Computed values

r2SCAN run on MgCo₆Si₆ (P6/mmm, hexagonal) finished: calculated band-gap energy = 0.0 eV
LAK run on TiO₂-II finished: calculated band-gap energy = 3.1 eV; vs measured: TiO2 (Pbcn): band gap = 3.18 eV (powder, nanostructure, valence-loss EELS and UV-VIS diffuse reflectance)
HSE06@PBE run on KBiO₂ (C2/c, monoclinic) finished: calculated band-gap energy = 2.9 eV
rev-vdW-DF2 run on SbTaP₂I₂ (P-6m2, hexagonal) finished: calculated band-gap energy = 0.0 eV
PBE run on Ag₂CuPb (P-6m2, hexagonal), under 4 GPa pressure finished: calculated band-gap energy = 0.0 eV
LDA run on HfTi2 (C2/m), +1.2% uniaxial strain along [001] finished: calculated band-gap energy = 0.0 eV
HSEsol run on Cu₃TeS₃Cl (R3m, rhombohedral), (11-20) in-plane biaxial strain of +0.5% finished: calculated band-gap energy = 1.6 eV
PBEsol run on ZrTaCN (P3m1, trigonal), -1.5% biaxial strain in (0001), no Poisson relaxation finished: calculated band-gap energy = 0.0 eV